DFT results

optPBE-vdW run on B4P3As(11-20) surface (P3m1, trigonal), 8.1 Å thick layer finished: computed electronic band gap = 1.1 eV
HSE12 run on La-Co-Al compound LaCoAl (P2_1/c, monoclinic), (001) slab, 10.1 Å thick layer finished: computed electronic band gap = 0.0 eV
optB88-vdW run on Nb3SiN(110) surface (Cmcm, orthorhombic), 9.4 Å thick layer finished: computed electronic band gap = 0.0 eV
optB88-vdW run on stannite Cu2HgSnSe4 (I-42m, tetragonal) finished: computed electronic band gap = 0.0 eV; vs observed: band gap 0.17 eV (stannite, 300 K, direct)
HSE06 run on Sc-Pt-Al compound ScPtAl (Pnma, orthorhombic) finished: computed electronic band gap = 0.0 eV
HSE06 run on palladium selenide Pd5Se2 (C2/c, monoclinic) finished: computed electronic band gap = 0.0 eV
HSE12s run on In5Ga3Te4Se4 (Cm, monoclinic) finished: computed electronic band gap = 0.9 eV
LAK run on aluminum gallium titanium oxide AlGaTiO5 (Cmc2_1, orthorhombic) finished: computed electronic band gap = 3.7 eV
GW (G0W0 from HSE06) run on Au2N4TeSe (P1, triclinic) finished: computed electronic band gap = 2.4 eV
HSE06 run on potassium strontium antimonide KSrSb (P6_3/mmc, hexagonal), (10-10) slab, 20.0 Å thick layer finished: computed electronic band gap = 0.0 eV
HISS run on Sr-Ca compound Sr5Ca (P-62m, hexagonal) finished: computed electronic band gap = 0.0 eV
HSE06 run on SnGe4 (I41/a) (remark: doubtful) finished: computed electronic band gap = 0.3 eV
HSE06 run on yttrium copper silicide YCuSi (P-6m2, hexagonal), (11-20) slab, 4.1 Å thick layer finished: computed electronic band gap = 0.0 eV
N12-SX run on TiMoC2 (R-3m), (10-10) surface, 4.4 Å film finished: computed electronic band gap = 0.0 eV
sX-LDA run on Sc2In2GaN5 (Immm), (010) surface, 4.6 Å film finished: computed electronic band gap = 1.5 eV
LDA run on Fe-Sn compound Fe8Sn (I4/mmm, tetragonal), (001) slab, 5.3 Å thick layer finished: computed electronic band gap = 0.0 eV
SCAN+rVV10 run on La-Ni-Zn compound LaNi2Zn5, (010) film, thickness ≈ 7 Å, indices referred to the ordered cell finished: computed electronic band gap = 0.0 eV
HSEsol run on AuCNS (C2/c, monoclinic) finished: computed electronic band gap = 3.3 eV
rMS-RPBEl run on In3SbS6(010) surface (P2_1/m, monoclinic), 3.8 Å thick layer finished: computed electronic band gap = 2.2 eV
vdW-DF2 run on GaSb (P42/mnm) finished: computed electronic band gap = 0.0 eV; vs observed: GaSb (zinc blende, F-43m): band gap 0.81 eV (0 K, temperature-dependent photoluminescence)
MGGAC run on Rb2MoO2S2(001) surface (C2/c, monoclinic), 4.2 Å thick layer finished: computed electronic band gap = 3.2 eV
HSE06+D3(BJ) run on In2SSeTe (Cm, monoclinic) finished: computed electronic band gap = 0.0 eV
WC run on Zr-In-Ga compound ZrIn2Ga (I4/mmm, tetragonal) finished: computed electronic band gap = 0.0 eV
PBEsol run on ErZn2 (Imma), (110) surface, 3.7 Å film finished: computed electronic band gap = 0.0 eV